Calculated properties

DFT (r2SCAN) run on BaSr3SeTe3 [Amm2, orthorhombic] finished: volume per atom = 37.5 Å^3/atom
DFT (r2SCAN) run on intermetallic CoPd [R-3m, rhombohedral], at 10 GPa finished: volume per atom = 12.5 Å^3/atom
CHGNet 0.3.0+D3(BJ) (machine-learned potential) run on Sr3GeO [Pnma, orthorhombic], -0.75% biaxial strain in the (001) plane finished: volume per atom = 25.3 Å^3/atom [measured: unstrained Sr3GeO (Pnma): volume 25.73 Å³/atom (diffraction)]
r2SCAN+D3(BJ)-ATM run on BaCuSO [Pmmm, orthorhombic], -1.5% uniaxial strain along [001] finished: volume per atom = 19.9 Å^3/atom